Calculated properties

Q: What does GGA-PBEsol give for a Ti-on-Cu substitution (TiCu) in delafossite copper indium oxide (1 in every 7 substituted) (remark: doubtful: the moment doesn't fit the electron count, so bands are partly filled on this k-mesh)?
A: The net magnetic moment of the simulation cell (spin only) is 1.889 μ_B and the max. atomic spin moment ms is 0.895 μ_B.

Q: What does MS-PBEl give for a neutral Nb-on-Ta antisite in Ta2NbSb (P42/mmc) (32-atom cell)?
A: The density of electronic states g(E) within roughly 0.4 eV on either side of the Fermi level is 0.570 states/eV per atom.

Task: estimate the HSEsol+SOC result for the (100) surface of monoclinic CsAsF4 (cesium tetrafluoroarsenate(III)) (C2) (11.4 Å thick layer).
Answer: computed E_gap 6.18 eV

Task: estimate the HISS result for monoclinic Mo2W5Nb (C2/m).
Answer: density of electronic states g(E) within roughly 0.4 eV on either side of the Fermi level 0.302 states/eV per atom

Task: estimate the MS0 result for a (001)-oriented film of AgPd6Fe2 (roughly 8 angstroms thick, using the ordered phase's crystallographic axes, outermost iron atoms replaced by nickel).
Answer: electron work function 4.55 eV

Task: estimate the vdW-DF2 result for a neutral Nb monovacancy (VNb) (next to 14 Nb) in tetragonal Au2Nb5 (I4/mmm) (Nb-rich case, periodic cell with 35 atoms) (remark: doubtful: it includes the strain energy of another functional's geometry).
Answer: energy of formation 3.00 eV

Q: What does DD-RSH-CAM give for rhombohedral Lu2O3 (lutetium oxide) (R-3c)?
A: The computed widest gap in the density of states around EF is 7.399 eV and the computed occupied-unoccupied gap is 7.399 eV.
Experiment gives Lu2O3 (cubic, Ia-3) a band gap of 5.8 eV.

Q: What does HSE give for cubic CoNb3C4 (Pm-3m)?
A: The density of electronic states g(E) within roughly 0.4 eV on either side of the Fermi level is 0.245 states/eV per atom, the spin polarization near EF is 17.84 %, the Voigt–Reuss–Hill shear modulus is 197.2 GPa, the isotropic Young's modulus in the Voigt–Reuss–Hill (VRH) scheme is 486.6 GPa, the max. atomic spin moment ms is 1.320 μ_B and the Poisson's ratio (Hill) is 0.234.

Q: What does GGA-PBEsol give for a Se-on-Te substitution (SeTe) in tetragonal Bi2O2Te (bismuth oxytelluride) (I4/mmm) (1 in every 5 substituted)?
A: The density of electronic states g(E) within roughly 0.4 eV on either side of the Fermi level is 0.075 states/eV per atom.

Task: estimate the HSE result for a (110)-oriented tetragonal Ni5FeMn4 surface (P4/mmm) (7.7 Å thick layer).
Answer: density of electronic states g(E) within roughly 0.2 eV on either side of the Fermi level 0.158 states/eV per atom, spin polarization near EF 33.31 % and max. atomic spin moment ms 4.292 μ_B

Task: estimate the MEAM (force field) result for a (010)-oriented orthorhombic Pd5V surface (Cmmm) (17.1 Å thick layer).
Answer: γ_surf 1.77 J m⁻²

Task: estimate the BEEF-vdW result for trigonal CoZr6As2 (P31m).
Answer: density of electronic states g(E) within roughly 0.4 eV on either side of the Fermi level 0.874 states/eV per atom

Task: estimate the GGA-PBEsol result for a (100)-oriented orthorhombic VTiO4 surface (Pmma) (3.8 Å thick layer) (remark: doubtful: the result may have an error that comes from the set-up or the analysis).
Answer: max. atomic spin moment ms 0.487 μ_B

Q: What does HISS give for tetragonal In2CoSc3 (P4/mmm)?
A: The density of electronic states g(E) within roughly 0.4 eV on either side of the Fermi level is 0.267 states/eV per atom, the spin polarization near EF is 14.01 % and the max. atomic spin moment ms is 1.813 μ_B.

Q: What does rVV10 give for an Ag-on-Pb substitution (AgPb) (5-fold site) in orthorhombic CdPb3S4 (Imm2) (1 in every 9 substituted)?
A: The substitutional energy is 1.49 eV.

Q: What does r2SCAN+D4 give for an Al-on-Cu substitution (AlCu) in orthorhombic CuBa2O3 (Immm) (1 in every 5 substituted) (remark: doubtful: the average over energy may be far from the value at the Fermi level itself, and can even change the other way)?
A: The density of electronic states g(E) within roughly 0.4 eV on either side of the Fermi level is 0.111 states/eV per atom.

Task: estimate the r²SCAN result for NiPtAl (Pnma).
Answer: K0 206 GPa

Q: What does r²SCAN give for a (001) film of Au3Cu2 (about 13 Å thick ({111} on the underlying tetragonal axes))?
A: The electron work function is 4.83 eV.

Q: What does HSEsol give for a Mn-on-In substitution (MnIn) in InN (indium nitride) (with 6.25% manganese) (remark: doubtful)?
A: The computed widest gap in the density of states around EF is 0.485 eV.
Experiment gives undoped InN (P63mc) a band gap of 0.7 eV (photoluminescence).

Task: estimate the DFT-LDA result for a Cl-on-Te substitution (ClTe) (site 1 of 4) in monoclinic ZrSeTe (Cm) (1 in every 12 substituted) (remark: doubtful: it includes the strain energy of another functional's geometry).
Answer: substitutional energy -1.62 eV

Q: What does r²SCAN give for orthorhombic Hf3Se (Cmcm)?
A: The cell volume per atom is 20.0 Å³/atom.

Q: What does HSE12s give for the (100) surface of Pt2NiCu3 (C2/m) (3.9 Å film) (remark: doubtful: it includes the strain energy of another functional's geometry)?
A: The γ_surf is 1.77 J m⁻².

Q: What does SevenNet-l3i5 (machine-learned potential) give for cubic IrMnTaTi (F-43m)?
A: The Voigt–Reuss–Hill shear modulus is 23.16 GPa, the isotropic Young's modulus in the Voigt–Reuss–Hill (VRH) scheme is 67.27 GPa, the elastic modulus C11 is 246.7 GPa, the elastic modulus C12 is 228.7 GPa, the elastic modulus C44 is 42.67 GPa and the Poisson's ratio (Hill) is 0.452.

Q: What does HSE give for triclinic ZnMg4STeSe3 (P1)?
A: The computed E_gap is 3.25 eV.